DFT results

TiSe2 (space group R-3m) was studied in r²SCAN+rVV10 (remark: has imaginary modes; without LO-TO splitting), where its top zone-centre optical mode equals 301 1/cm.

BiNiF5 (space group C2/c) was studied in r²SCAN+U (remark: has imaginary modes; without LO-TO splitting), where its top zone-centre optical mode equals 531 1/cm.

AgScCr2O8 (space group I-4m2) was studied in r²SCAN (remark: without LO-TO splitting), where its top zone-centre optical mode equals 911 1/cm.

Ba₂Y₂Mn₄O₁₁ (space group Cmmm) was studied in r²SCAN+U (remark: has imaginary modes; without LO-TO splitting), where its top zone-centre optical mode equals 734 1/cm.

Within r²SCAN, A15 Nb3Si (space group Pm-3n) (remark: without LO-TO splitting) is found to have a top zone-centre optical mode of 266 1/cm.

Within r²SCAN, Cu₄ZnFeGe₂S₈ (space group Amm2) (remark: without LO-TO splitting) is found to have a top zone-centre optical mode of 378 1/cm.

Ag₃Ni₂F₇ (space group I4/mmm) was studied in r²SCAN+U (remark: has imaginary modes; without LO-TO splitting), where its top zone-centre optical mode equals 511 1/cm.

When Cs2SiF6 (Fm-3m) is measured, the highest zone-centre phonon is 723 cm⁻¹ (powder, infrared absorption in Nujol mull). Cs₂SiF₆ (space group Fm-3m) was studied in r²SCAN (remark: without LO-TO splitting), where its top zone-centre optical mode equals 718 1/cm.

Within r²SCAN+U, Ba2SrCr2O8 (space group P1) (remark: has imaginary modes; without LO-TO splitting) is found to have a top zone-centre optical mode of 861 1/cm.

ZnInGaTe₄ (space group I-4) was studied in r²SCAN+rVV10 (remark: without LO-TO splitting), where its top zone-centre optical mode equals 211 1/cm.

Within r²SCAN+rVV10, Pt₂CrSe₆ (space group C2/m) (remark: without LO-TO splitting) is found to have a top zone-centre optical mode of 253 1/cm.

Within r²SCAN, ordered CoGa₀.₇₅Al₀.₂₅ (space group P4/mmm) (remark: without LO-TO splitting) is found to have a top zone-centre optical mode of 378 1/cm.

NiMn2O6 (space group P-31m) was studied in r²SCAN+U (remark: without LO-TO splitting), where its top zone-centre optical mode equals 680 1/cm.

HgZn3Se4 (space group Pmn21) was studied in r²SCAN+rVV10 (remark: without LO-TO splitting), where its top zone-centre optical mode equals 228 1/cm.

Within r²SCAN, Ba₂NdRuO₆ (space group Fm-3m) (remark: has imaginary modes; without LO-TO splitting) is found to have a top zone-centre optical mode of 775 1/cm.

Within r²SCAN+U+rVV10, Fe(H₂PO₄)₂·2H₂O (space group P2₁/c) (remark: without LO-TO splitting) is found to have a top zone-centre optical mode of 3384 1/cm.

Within r²SCAN, CuGe₂P₃ (space group Imm2) (remark: without LO-TO splitting) is found to have a top zone-centre optical mode of 404 1/cm.

Cs₂U₃O₈(TeO₃)₂ (space group P-1) was studied in r²SCAN (remark: without LO-TO splitting), where its top zone-centre optical mode equals 845 1/cm.

Within r²SCAN, NaClO₄ (space group Pnma) (remark: has imaginary modes; without LO-TO splitting) is found to have a top zone-centre optical mode of 1205 1/cm.

Within r²SCAN, full-Heusler Ru₂TiSn (remark: without LO-TO splitting) is found to have a top zone-centre optical mode of 231 1/cm.

Within r²SCAN+U, Fe₁₅O₁₆ (space group C2/m) (remark: has imaginary modes; without LO-TO splitting) is found to have a top zone-centre optical mode of 656 1/cm.

Within r²SCAN+rVV10, K₂CuNbSe₄ (space group Fddd) (remark: without LO-TO splitting) is found to have a top zone-centre optical mode of 329 1/cm.

Within r²SCAN, chalcopyrite BeSnN₂ (remark: without LO-TO splitting) is found to have a top zone-centre optical mode of 678 1/cm.

beta-FeSO₄ was studied in r²SCAN+U (remark: without LO-TO splitting), where its top zone-centre optical mode equals 1208 1/cm.

Within r²SCAN, Na₃Li₃In₂F₁₂ (space group Ia-3d) (remark: without LO-TO splitting) is found to have a top zone-centre optical mode of 598 1/cm.

Within r²SCAN+rVV10, Rb₃Sc₃ThTe₈ (space group R-3m) (remark: without LO-TO splitting) is found to have a top zone-centre optical mode of 234 1/cm.

Zn₂Al₃CrO₈ (space group R-3m) was studied in r²SCAN+U (remark: without LO-TO splitting), where its top zone-centre optical mode equals 752 1/cm.

LaRhF₆ (space group R-3) was studied in r²SCAN (remark: has imaginary modes; without LO-TO splitting), where its top zone-centre optical mode equals 576 1/cm.

NaCaIrH₆ (space group F-43m) was studied in r²SCAN (remark: without LO-TO splitting), where its top zone-centre optical mode equals 2093 1/cm.

AgMgF₆ (space group P-1) was studied in r²SCAN (remark: without LO-TO splitting), where its top zone-centre optical mode equals 580 1/cm.

K2Ca4USi4O16 (space group P-1) was studied in r²SCAN (remark: without LO-TO splitting), where its top zone-centre optical mode equals 1059 1/cm.

Within r²SCAN, LaBi₂TaO₇ (space group Imma) (remark: has imaginary modes; without LO-TO splitting) is found to have a top zone-centre optical mode of 889 1/cm.